rock-salt SnTe (space group Fm3̄m, #225), uniaxially strained by +2% along [110] / PET-MAD-S 1.6 (machine-learned potential) / strain energy Es: 1.502 meV per atom / uniaxial stress σ (positive in tension): 0.732 GPa
orthorhombic K₂AuBr₂Cl₂ (space group Cmmm, #65), ε_biax = -1% in the (001) plane / DFT-PBEsol / lowest Γ-point phonon frequency excluding acoustic modes (imaginary reported as negative): 48.96 cm⁻¹
LiCuSc2Se4 (space group I-42m), +3.6% shear strain between [100] and [001] / DFT-r2SCAN / strain energy Es: 1.529 meV per atom / shear component of the stress tensor: 0.540 GPa
tetragonal AgCuIn₂Se₄ (space group I4̄, #82), at p = 4 GPa / DFT-HSE06 / calculated minimum direct energy gap: 0.968 eV [experiment: AgCuIn2Se4 (alloy, I-42d): band gap 1.14 eV (film, optical absorption)]
orthorhombic YGe₂ (space group Fddd, #70) / rev-vdW-DF2 / calculated energy band gap: 0.00 eV [experiment: YGe2 (Cc (tetragonal), I41/amd): band gap 0 eV (a metal, no gap)]
MoTaSnSe6 (space group P3m1) / optB88-vdW / volume: 23.9 Å³ per atom
rhombohedral CdGa₄Bi₄Te (space group R3m, #160), ε_biax = -1.5% in the (112̄0) plane / DFT-r2SCAN / volume: 32.1 Å³ per atom
Zr2SnPtSe8 (space group P3m1), +3% biaxial strain in the (0001) plane / BEEF-vdW / strain energy Es: 17.13 meV per atom / mean biaxial stress (tension positive): 3.192 GPa
tetragonal YNbO4 (space group I41/a) / DFT (LDA) / volume: 11.8 Å³ per atom [experiment: YNbO4 (C2/c): volume 12.36 Å³/atom (diffraction)]
Zr2CuAl2 (space group P4/mbm), on the lattice of Zr2AuAl2 / DFT-HSE06 / calculated energy band gap: 0.00 eV
triclinic BaSrAgAuO₄ (space group P1̄, #2) / DFT-PBEsol / G_VRH: 30.55 GPa / Young's modulus E in the Hill approximation: 81.80 GPa / frequency of the highest optical mode at Γ in the computed cell: 558.0 cm⁻¹ / mixing enthalpy with respect to C2/m Sr₂AgAuO₄ and C2/m Ba₂AgAuO₄: 2.425 meV per atom / polycrystalline Poisson's ratio ν (Hill average): 0.339 / longitudinal sound velocity vl (polycrystalline): 4.080 km/s
rhombohedral Sc₂PbHfO₆ (space group R3, #146) / DFT-PBEsol / bulk elastic modulus: 152 GPa
trigonal Ta₂Sn₂S₇Se (space group P3m1, #156), uniaxially strained by -1.5% along [112̄0] / r2SCAN+D3(BJ) / lattice parameter a: 3.527 Å / length of lattice vector c: 24.00 Å / density: 5.852 g/cm3 / nearest-neighbor distance averaged over all atoms: 2.515 Å / minimum first-shell coordination distance d_min of S: 2.481 Å / longest S–neighbour distance in the first coordination sphere: 2.542 Å
monoclinic Nb₂SO₃ (space group Pm, #6) / DFT-r2SCAN (remark: doubtful: it includes the strain energy of another functional's geometry) / mixing enthalpy with respect to R3m NbO₂ and R3m NbS₂: 10.86 meV per atom
orthorhombic Hf₂AlSi₂ (space group Immm, #71), ε_biax = -1.6% in the (010) plane / DFT-r2SCAN / calculated energy band gap: 0.00 eV
monoclinic Pd₄AuIn (space group C2/m, #12) / DFT-PBEsol / formation enthalpy: -0.33 eV/atom
cubic Na₄Ca₄As₃P (space group P4̄3m, #215) / PET-OMAD-S (machine-learned potential) / transverse wave speed cT in a polycrystalline solid: 2.805 km/s / Debye temperature from elastic constants: 310.4 K
MoO₃-II (space group P2₁/m, #11) / DFT-HSE06 / calculated minimum direct energy gap: 4.239 eV [experiment: MoO3 (orthorhombic alpha-MoO3, Pnma): smallest direct gap 3.2 eV (nanostructure, diffuse reflectance spectroscopy)]
tetragonal HfZrO₄ (space group P4̄m2, #115), 1/1 SL / DFT-PBEsol / calculated energy band gap: 4.22 eV
orthorhombic TiTa₃Si₂ (space group Fmm2, #42), ε_biax = +0.5% in the (001) plane / DFT-r2SCAN / density of states N(E) averaged over approximately EF ± 0.2 eV: 0.570 states/eV per atom / strain energy Es: 1.076 meV per atom / mean biaxial stress (tension positive): 2.106 GPa
tetragonal MnNiCu₂ (space group I4/mmm, #139), same cell size and shape as MnPtCu₂ / DFT-PBEsol / magnetic moment per atom: 1.07 Bohr magnetons per atom
orthorhombic La₂CuSi (space group Amm2, #38) / DFT-r2SCAN / lattice parameter a: 4.234 Å / lattice parameter b: 4.411 Å / length of lattice vector c: 10.91 Å / density: 6.021 g/cm3 / nearest-neighbor distance averaged over all atoms: 2.800 Å
hexagonal HfGe₂ (space group P6₂22, #180) / DFT-r2SCAN / volume: 17.6 Å³ per atom [experiment: HfGe2 (Cmcm): volume 18.03 Å³/atom (diffraction)]
orthorhombic TiIr₂ (space group Cmmm, #65) / SG4 / volume: 14.3 Å³ per atom
tetragonal VCr₂ (space group I4/mmm, #139) / SCAN+rVV10 / formation enthalpy: 0.05 eV/atom
monoclinic Ba₂Cu₂STe₂ (space group C2/m, #12) / DFT-HSE06 / calculated energy band gap: 1.69 eV
Pb2BiInS5 (space group Cmc21), on the lattice of Ba2BiInS5 / DFT-r2SCAN / lowest Γ-point phonon frequency excluding acoustic modes (imaginary reported as negative): -35.19 cm⁻¹
rhombohedral LiNbS₃ (space group R3c, #161) / DFT-r2SCAN (remark: doubtful) / static εr: 49.0
orthorhombic CaPtPb₂O₆ (space group Cmmm, #65), uniaxial ε_[100] = +4.5%, ε⊥ = 0 / DFT-r2SCAN (remark: doubtful: the average over energy may be far from the value at the Fermi level itself, and can even change the other way) / density of states N(E) averaged over approximately EF ± 0.2 eV: 0.217 states/eV per atom
TiSi4C5 (space group P3m1) / DFT-PBEsol / bulk elastic modulus: 209 GPa
tetragonal Zr₂PdAu₃ (space group P4mm, #99) / DFT-PBEsol / lowest Γ-point phonon frequency excluding acoustic modes (imaginary reported as negative): 66.41 cm⁻¹
Pt3Pd (space group I4/mmm), +3% biaxial strain in the (001) plane, other dimensions held / DFT-r2SCAN / lowest Γ-point phonon frequency excluding acoustic modes (imaginary reported as negative): 88.73 cm⁻¹